Zr8N3O2 in C2/m by DFT-PBEsol -> compression modulus 191 GPa
Cu<sub>2</sub>Ni<sub>3</sub>Pd<sub>2</sub> in Cm by MACE-MPA-0 (machine-learned potential) -> compression modulus 161 GPa
LaRh2O6 in P-31m by MACE-MPA-0 (machine-learned potential) -> compression modulus 133 GPa
Ga<sub>3</sub>SiCPN<sub>2</sub> in Pm by DFT-r2SCAN -> compression modulus 158 GPa
CrB4 in Pnnm by DFT-HSE06 -> compression modulus 300 GPa; vs experimental value: bulk modulus = 232 GPa
Fe<sub>4</sub>Co<sub>6</sub>AlGa in C2/m by MACE-MPA-0 (machine-learned potential) -> compression modulus 194 GPa
Na2MnBr2Cl2 in Pmm2 by MACE-MPA-0 (machine-learned potential) -> compression modulus 18 GPa
Nb6CP2 in C2/m by SevenNet-l3i5 (machine-learned potential) -> compression modulus 167 GPa